Simulation summary

- O7 Pb4 Rb2 [P-1, No. 2]: HSE06 theoretical band gap E_g 1.92 eV
- Ti(CO3)2 [Pa-3]: DD-r2SCANH theoretical band gap E_g 4.89 eV
- Au1 Ge2 O48 Si21 [C2, No. 5]: PBE0 theoretical band gap E_g 1.97 eV
- F1 S1 Sc1 [Cmcm, No. 63]: HSE06 theoretical band gap E_g 3.10 eV
- rock-salt YN: r2SCAN+rVV10 theoretical band gap E_g 0.54 eV [measured: band gap = 1.5 eV]
- Ca1 Hf3 N4 [P63/mmc, No. 194]: HSE06 theoretical band gap E_g 0.00 eV
- Fe2CoB2 [Cmmm]: r²SCAN theoretical band gap E_g 0.00 eV
- Sr2Pd3 [P63/mmc]: r²SCAN theoretical band gap E_g 0.00 eV
- ordered Mg0.5Hg0.5O [R-3m, No. 166]: DD-RSH-CAM with spin-orbit coupling theoretical band gap E_g 4.16 eV
- Al7 Ga1 O24 Y8 [P-1, No. 2]: r2SCAN0 theoretical band gap E_g 8.65 eV
- Ba2 O7 Ta2 [Cmcm, No. 63]: G0W0 with spin-orbit coupling theoretical band gap E_g 4.84 eV
- In1 S6 Y3 [Cmc21, No. 36]: r2SCAN+rVV10 theoretical band gap E_g 2.37 eV
- ordered Mg0.75Zn0.25Te [I-42m, No. 121]: HSE06 theoretical band gap E_g 3.00 eV
- wurtzite ZnTe [P63mc, No. 186]: HSE06 theoretical band gap E_g 2.33 eV [measured: ZnTe (P63mc): band gap = 2.3 eV (nanostructure, micro-photoluminescence of single nanowires at room temperature)]
- ordered Mg0.2Zn0.8O [P3m1, No. 156]: HSE06 theoretical band gap E_g 2.71 eV [measured: Mg0.2Zn0.8O (wurtzite, P63mc): band gap = 3.58 eV (film, 300 K, UV-Vis transmittance and reflectance)]
- KAlTe2 [I4/mcm]: HSE06 theoretical band gap E_g 2.43 eV
- Cs1 Cu2 Lu3 Te6 [C2/m, No. 12]: HSE06 theoretical band gap E_g 1.03 eV
- N1 Nb1 O3 Sr2 [Cmcm, No. 63]: HSE06 theoretical band gap E_g 1.51 eV
- Pb5Bi2Te8 [P-3m1]: HSE06 theoretical band gap E_g 0.99 eV
- Ag2SiTe2Se [Cmc21]: HSE06 theoretical band gap E_g 1.11 eV
- Cd16 Co1 Mg8 Se32 Zn7 [I-4, No. 82]: HSE06 theoretical band gap E_g 2.22 eV
- Ga4 O9 Sr3 [P-1, No. 2]: HSE06 theoretical band gap E_g 4.68 eV
- K2 Te3 [Cmc21, No. 36]: r2SCAN+rVV10 theoretical band gap E_g 0.73 eV
- Mg4CdTe5 [I-4]: G0W0 with spin-orbit coupling theoretical band gap E_g 3.37 eV